Simulation summary

At the r²SCAN level, La4Mg3Ga [R-3m] (uniaxial strain ∥ [1-100]: -1.5%) shows a calculated band-gap energy of 0.00 eV.

According to MGGAC, FePdCu2 [P4mm] (uniaxial strain ∥ [100]: +1%) has a calculated band-gap energy of 0.00 eV.

At the HSE level, NbMo2 [P4/mmm] shows a calculated band-gap energy of 0.00 eV.

At the HISS level, WRuNi2 [P4/mmm] shows a calculated band-gap energy of 0.00 eV.

At the r²SCAN level, Zn2InN [P63/mmc] shows a calculated band-gap energy of 0.00 eV.

According to HISS, Al4N2AsSb [Pmm2] has a calculated band-gap energy of 0.00 eV.

At the HSE level, B2NAs [P-4m2] shows a calculated band-gap energy of 0.68 eV.

At the GGA-PBEsol level, Mg2SO [Cmmm] (strained +5.4% in shear between [010] and [100]) shows a calculated band-gap energy of 2.04 eV.

At the GGA-PBEsol level, BaMgCu [P4/nmm] shows a calculated band-gap energy of 0.00 eV.

According to HSE, RbAg2AuS2 [C2/m] (biaxial ε∥ = -1.6%, (010) plane) has a calculated band-gap energy of 2.52 eV.

At the HISS level, In4Ga3N7 [R3m] shows a calculated band-gap energy of 1.74 eV.

According to rev-vdW-DF2, aurous bromide [C2/m] (at the lattice parameters of AuI) has a calculated band-gap energy of 0.66 eV.

According to M06-SX, Au3In [Pm-3m] has a calculated band-gap energy of 0.00 eV.

At the HSE level, Zr2N2Se [P63/mmc] shows a calculated band-gap energy of 1.14 eV.

According to HSE, In3Ga4P6As [R3m] (biaxial ε∥ = -1.5%, (0001) plane) has a calculated band-gap energy of 1.61 eV.

At the GGA-PBEsol level, BaPbO3 [I4/mcm] (on the lattice of BaZrO3) (remark: doubtful: the gap is so narrow that the bands may be crossed or inverted) shows a calculated band-gap energy of 0.05 eV.

At the HSE level, RbAlBr6 [P1] shows a calculated band-gap energy of 3.42 eV.

At the PBEsol+DMFT level, B2 RuAl [Pm-3m] (-1.5% uniaxial strain along [111]) shows a calculated band-gap energy of 0.00 eV. When unstrained RuAl (Pm-3m) is measured, the band gap is 0 eV (metallic, no gap).

According to r²SCAN, anhydrous lithium hydroxide [Ama2] has a calculated band-gap energy of 5.35 eV.

According to HSE12+SOC, Ga2C [P63/mmc] (on the lattice of Al2C) has a calculated band-gap energy of 0.53 eV.

According to HSE, Be2CuInTe4 [I-42m] (at the lattice parameters of Be2CuGaTe4) has a calculated band-gap energy of 1.52 eV.

According to HSE, Pd2Cu2InSn [I4mm] (biaxial ε∥ = +1.6%, (110) plane) has a calculated band-gap energy of 0.00 eV.

According to HSE, SrPdAl3 [I4mm] (strained +1.12% in shear between [001] and [110]) has a calculated band-gap energy of 0.00 eV.

According to GGA-PBEsol, Ta3In [P4/mmm] (uniaxial strain ∥ [001]: +2.4%) has a calculated band-gap energy of 0.00 eV.